First-principles data

Crystal; Symmetry; System; lab value; Method; Cell volume per atom [Å3/atom]
Ge; P43212; +1.5% uniaxial strain along [110]; unstrained Ge (P43212): volume = 20.45 Å³/atom (diffraction); Tersoff (force field); 21.9